[DFT-r2SCAN] CaLaN4 [P4/mmm]: mass per unit volume = 4.70 g/cm^3, decomposition energy (negative if stable) = 59 meV per atom, cohesion energy = 4.98 eV per atom, DOS at the Fermi level = 0.44 per eV per atom
[r2SCAN+rVV10] K2Ca2(CO3)3 [R3]: average volume per atom = 12.9 Å^3/atom [experiment: volume = 13.15 Å³/atom (293 K, diffraction)]
[DFT-HSE06] K2SiAs2 [Ibam]: calculated direct band gap = 2.08 eV
[RPBE] NaNdW2O8 [I-4], (112) surface: E_ads(H) from RPBE = 1.15 eV